compound & space group & system & experiment & functional & result \\
\hline
RbC8 & P6/mmm & - & - & r2SCAN+D3(BJ) & electronic DOS in a window of about ±0.2 eV centered on the Fermi energy 0.231 states/eV per atom \\
h-magnesium oxide & No. 194 & (11-20) in-plane biaxial strain of -2.4% & unstrained MgO (Fm-3m): volume 9.44 Å³/atom (diffraction) & rigid-ion Morse (force field) & volume per atom 11.1 A^3/atom \\
orthorhombic Ru$_{3}$Cu$_{2}$NiAl$_{6}$ & No. 65 & [010] axis strained uniaxially by -3.6% & - & PET-MAD-S 1.6 (machine-learned potential) & volume per atom 12.7 A^3/atom \\
TaWS4 & P-6m2 & -1.5% biaxial strain in the (0001) plane & - & r2SCAN+D3(BJ) & lattice parameter a 3.197 Å; unit-cell parameter c 12.34 Å; ρ 7.495 g/cc; mean NN distance 2.424 Å; shortest center-to-vertex distance in the S coordination polyhedron 2.410 Å; first-shell S bond distance (max.) 2.438 Å \\